First-principles data

PET-OMAD-S (machine-learned potential) run on L10 PdZn finished: atomic volume = 13.7 A^3/atom; vs measured: volume = 14.06 Å³/atom (diffraction)
r²SCAN run on monoclinic RbAsS2 [Cc], +1% equibiaxial strain in (010) finished: calculated minimum direct energy gap = 2.276 eV
DD-r²SCANH+SOC run on Ga2TeSe [P-6m2], +1.2% uniaxial strain along [11-20] finished: calculated band gap = 1.03 eV; vs measured: GaTe0.5Se0.5 (alloy, monoclinic, C2/m): band gap = 1.8 eV (nanostructure, photoluminescence)
PET-OMAD-S (machine-learned potential) run on tetragonal LaNiBN [P4/nmm] finished: C11 = 210.4 GPa, C12 = 116.7 GPa, C13 = 88.80 GPa, C33 = 257.8 GPa, C44 = -53.95 GPa
PBEsol run on rhombohedral Sr2CuZn [R3m] (remark: without LO-TO splitting) finished: highest optical phonon frequency at Γ = 179 cm-1
PBEsol run on monoclinic ordered Cd0.5Mg0.5S0.5Se0.5 [Pm] finished: hole effective mass (harmonic mean over directions) = 0.423 m_0, Hill-averaged shear modulus G_H = 15.88 GPa, Young's modulus (Voigt–Reuss–Hill average) = 43.36 GPa, Γ-point frequency of the computational cell's topmost phonon branch = 329.9 cm-1, Poisson's ratio (Voigt–Reuss–Hill average) = 0.365, longitudinal sound velocity v_l (polycrystalline) = 4.287 km/s
rev-vdW-DF2 run on hexagonal Zr2InZn6 [P6/mmm] finished: electronic density of states near the Fermi level (within about 0.2 eV) = 0.505 states/eV per atom
PBEsol run on tetragonal digallium pentatelluride [I4/m], -1.2% uniaxial deformation along [001] finished: lowest optical-branch frequency at the BZ center (negative for an imaginary mode) = 61.43 cm-1
HSE06 run on orthorhombic TiCu4Al [Cmmm] finished: formation energy per atom = -0.19 eV atom⁻¹
LDA run on tetragonal Na2TlPSe4 [I-42m], external pressure of 6 GPa finished: atomic volume = 22.0 A^3/atom
r²SCAN+rVV10 run on SnBrI [C2/m], on the lattice of PbBrI (remark: without LO-TO splitting) finished: highest optical phonon frequency at Γ = 139 cm-1
r²SCAN+D3(BJ) run on monoclinic Sr2As2O2TeSe2 [C2/m] finished: hole effective mass (harmonic mean over directions) = 0.264 m_0
r²SCAN+D4 run on orthorhombic Ga2AlBP4 [Amm2], -1.5% uniaxial deformation along [010] (remark: without LO-TO splitting) finished: highest optical phonon frequency at Γ = 631 cm-1
PBEsol run on orthorhombic TiNb2RuN2 [Imm2] finished: longitudinal sound velocity v_l (polycrystalline) = 6.968 km/s, transverse sound velocity v_t of the polycrystalline aggregate = 3.763 km/s, Debye characteristic temperature from elastic data = 543.7 K
HSE06 run on cubic PdGa2F6 [Fm-3m] finished: calculated band gap = 2.48 eV
HSE06 run on Fr2MnCdBrCl5 [Cm] finished: density = 4.401 g/cm^3, average nearest-neighbour interatomic distance = 2.828 angstrom, lattice constant a = 13.20 angstrom, cell parameter along the b axis = 7.642 angstrom, lattice parameter c = 6.512 angstrom, interaxial angle β in the conventional cell = 90.22 degrees
rev-vdW-DF2 run on tetragonal Zr2Nb2Cu [I4/mmm] finished: electronic density of states near the Fermi level (within about 0.2 eV) = 1.121 states/eV per atom
LDA run on rhombohedral Li3SbS3Te [R3m] (remark: without LO-TO splitting) finished: highest optical phonon frequency at Γ = 460 cm-1
PBEsol run on tetragonal GaBP2 [P-4m2], +1.6% uniaxial deformation along [100], cell otherwise fixed finished: calculated minimum direct energy gap = 0.523 eV
vdW-DF3-opt2 run on trigonal Pb3Sn3S4Se2 [P3m1], +2% uniaxial deformation along [0001] finished: calculated band gap = 0.33 eV
HSE06 run on cubic Y2CuAu [Fm-3m] finished: atomic volume = 22.4 A^3/atom
PBEsol run on orthorhombic InGaMgO4 [Imma] finished: lowest optical-branch frequency at the BZ center (negative for an imaginary mode) = 93.18 cm-1, mean high-frequency relative permittivity = 3.939, isotropic average of the lattice thermal conductivity tensor at 300 K = 15.18 W/(m K), κ_l,avg (300 K, no isotope scattering) = 15.25 W/(m K), orientationally averaged refractive index in the long-wavelength limit = 1.985
r²SCAN run on Cd3Sc3As3Se2S [Cm] (remark: doubtful) finished: hole effective mass (harmonic mean over directions) = 1.729 m_0
HSE06 run on MoRuAu [I4mm] (remark: without LO-TO splitting) finished: highest optical phonon frequency at Γ = 235 cm-1